Calculated properties

As measured, C11H24N2O4 (P1) has a volume of 8.18 Å³/atom (150 K, diffraction). According to r2SCAN+rVV10, triclinic C<sub>11</sub>H<sub>24</sub>N<sub>2</sub>O<sub>4</sub> in No. 1 has a volume of 7.7 Å³/atom. At the r2SCAN level, monoclinic FeNi<sub>5</sub> intermetallic in No. 12 shows a volume of 10.7 Å³/atom. According to r2SCAN, rhombohedral lanthanum ruthenium carbide La<sub>11</sub>Ru<sub>3</sub>C<sub>18</sub> in No. 148 has a volume of 17.5 Å³/atom. According to r2SCAN, orthorhombic titanium nickel carbide Ti<sub>3</sub>NiC in No. 63 has a volume of 13.2 Å³/atom. At the r2SCAN level, CuMnRhSe4 in Imma shows a volume of 19.8 Å³/atom. At the r2SCAN level, rhombohedral Ta<sub>2</sub>Nb<sub>2</sub>Mo<sub>3</sub> intermetallic in No. 166 shows a volume of 16.8 Å³/atom. According to r2SCAN, orthorhombic vanadium manganese germanide VMnGe in No. 62 has a volume of 14.2 Å³/atom. At the r2SCAN level, trigonal SrLaIn intermetallic in No. 156 shows a volume of 35.5 Å³/atom. At the r2SCAN level, orthorhombic palladium bismuth selenide Pd<sub>8</sub>Bi<sub>2</sub>Se in No. 71 shows a volume of 17.6 Å³/atom. According to r2SCAN, triclinic Eu<sub>2</sub>CuGe<sub>4</sub>O<sub>12</sub> in No. 2 has a volume of 13.6 Å³/atom. According to r2SCAN, hexagonal UIrGa intermetallic in No. 189 has a volume of 18.9 Å³/atom. At the r2SCAN+rVV10 level, cubic NpBi intermetallic in No. 225 shows a volume of 33.5 Å³/atom. According to r2SCAN, trigonal RbIrIO<sub>6</sub> in No. 149 has a volume of 16.7 Å³/atom. Measurements on GeLi2S4Zn (Pna21) find a volume of 19.90 Å³/atom (296 K, diffraction). According to r2SCAN, GeLi₂S₄Zn in Pna2₁ has a volume of 20.0 Å³/atom. At the r2SCAN level, CeCuTeS in P21/c shows a volume of 23.2 Å³/atom. In experiments on C4H4ON2S (P-1), the volume is 10.69 Å³/atom (100 K, diffraction). According to r2SCAN+rVV10, triclinic C<sub>4</sub>H<sub>4</sub>ON<sub>2</sub>S in No. 2 has a volume of 10.4 Å³/atom. According to r2SCAN, orthorhombic SrCaPdCu intermetallic in No. 38 has a volume of 25.6 Å³/atom. At the r2SCAN+rVV10 level, orthorhombic Rb<sub>3</sub>BrCl<sub>6</sub> in No. 55 shows a volume of 30.7 Å³/atom. According to r2SCAN, monoclinic lanthanum copper oxide La<sub>12</sub>Cu<sub>10</sub>O<sub>31</sub> in No. 5 has a volume of 14.3 Å³/atom. At the r2SCAN level, MnIrPtGa in I-4m2 shows a volume of 14.2 Å³/atom. According to r2SCAN+rVV10, rhombohedral ordered KBr<sub>0.625</sub>Cl<sub>0.375</sub> in No. 166 has a volume of 33.2 Å³/atom. As measured, C2H12GaN2O11P3 (Cc) has a volume of 9.26 Å³/atom (293 K, diffraction). At the r2SCAN+rVV10 level, monoclinic C<sub>2</sub>H<sub>12</sub>GaN<sub>2</sub>O<sub>11</sub>P<sub>3</sub> in No. 9 shows a volume of 9.0 Å³/atom. At the r2SCAN level, orthorhombic Ba<sub>3</sub>Zn<sub>2</sub>Sn<sub>3</sub> intermetallic in No. 63 shows a volume of 31.6 Å³/atom. Experiment gives SbP2O7 (P21/c) a volume of 13.17 Å³/atom (diffraction). At the r2SCAN level, orthorhombic SbP<sub>2</sub>O<sub>7</sub> in No. 33 shows a volume of 13.2 Å³/atom. According to r2SCAN, hexagonal gadolinium rhodium silicide GdRh<sub>3</sub>Si<sub>2</sub> in No. 191 has a volume of 16.0 Å³/atom. At the r2SCAN+U+rVV10 level, monoclinic CoFeBrCl<sub>4</sub> in No. 12 shows a volume of 28.6 Å³/atom. At the r2SCAN level, ZrPdGa2 in Pnma shows a volume of 16.7 Å³/atom. At the r2SCAN+rVV10 level, triclinic C<sub>14</sub>H<sub>18</sub>CuN<sub>4</sub>O<sub>14</sub> in No. 2 shows a volume of 9.2 Å³/atom. At the r2SCAN level, orthorhombic Ca<sub>3</sub>InGa intermetallic in No. 63 shows a volume of 29.7 Å³/atom. At the r2SCAN level, WPd6Pt2 in C2/m shows a volume of 14.9 Å³/atom. According to r2SCAN+rVV10, C20H18O2 in P-1 has a volume of 8.7 Å³/atom. At the r2SCAN+rVV10 level, rhombohedral sodium copper tin bromide Na<sub>2</sub>CuSnBr<sub>6</sub> in No. 146 shows a volume of 27.6 Å³/atom.